formula; space group; system; lab value; theory; remark; result
Pb2SSe; P4/nmm; -0.75% isotropic strain within the (001) plane; -; DFT-r2SCAN; -; volume 27.7 Å³ per atom
In; I4/mmm; -; a = 3.25, c = 4.95 Å (A6, body-centred tetragonal cell); DFT-r2SCAN; doubtful: the cell's symmetry or starting geometry may have kept it from a lower structure; "lattice constant a 3.411 Å; lattice constant c 4.530 Å; mean distance to the nearest neighbour 3.308 Å"
In2ScGaO6; P-6m2; -; -; DFT-PBEsol; -; "density 6.020 g/cm³; mean distance to the nearest neighbour 2.032 Å; lattice constant a 3.386 Å; lattice constant c 12.23 Å; mean distance from the Ga site to its 5 nearest neighbours 1.950 Å"
WReS4; P-6m2; -; -; DFT (LDA); doubtful: it includes the strain energy of another functional's geometry; formation energy -0.73 eV per atom
MgCu2; I4/mmm; +3% uniaxial deformation along [100]; unstrained MgCu2 (Fd-3m): volume 14.42 Å³/atom (diffraction); PBE+D3(BJ); -; volume 13.5 Å³ per atom
VSiC2; P3m1; +1.6% isotropic strain within the (0001) plane; -; DFT-PBE; -; density of states within about 0.2 eV of the Fermi level 0.393 states/eV per atom
In2Ga2Sb3P; R3m; +4.5% [11-20] uniaxial strain, lateral dimensions fixed; -; r2SCAN+D4; doubtful; energy relative to the unstrained cell 15.94 meV/atom
willemite-II Si3N4; I-43d; +1% biaxial strain in the (001) plane; unstrained Si3N4 (P63/m): volume 10.40 Å³/atom (295 K, diffraction); PET-OMAD-S+D3(BJ) (machine-learned potential); -; volume 9.6 Å³ per atom
Ga4P3Sb; Cm; -; -; GFN1-xTB (tight binding); without LO-TO splitting; highest zone-center phonon frequency 328 cm⁻¹
Ba2HfZrO6; P4/mmm; -; -; AM05; -; "shear modulus (Hill average) 102.7 GPa; Young's modulus (Hill average) 253.5 GPa; elastic constant C11 320.2 GPa; elastic constant C12 78.67 GPa; elastic constant C13 78.97 GPa"
SnSiO4; Cmmm; +3.6% shear deformation between [100] and [001]; -; CHGNet 0.3.0 (machine-learned potential); -; "energy relative to the unstrained cell 5.456 meV/atom; shear stress 4.982 GPa"
Mo2Se3S; -; nanosheet; -; HSE06@PBE; doubtful; electron affinity 3.60 eV
Ga2AlAs3; Imm2; +1.6% uniaxial deformation along [010]; -; DFT-PBE; doubtful; static dielectric constant 16.1
Mn2SeTe; P2/m; -; Mn2SeTe (alloy, P63mc): band gap 2.7 eV (film, UV-visible optical transmission); rSCAN; -; theoretical band gap 0.70 eV
ZrTi6N7; C2/m; -; -; GFN1-xTB (tight binding); -; lowest optical phonon at the zone centre (negative if imaginary) 126.7 cm⁻¹
Fe2AlO4 spinel; Fd-3m; +3.6% shear deformation between [001] and [110]; -; PBE+U; -; largest spin moment on one atom 4.355 μB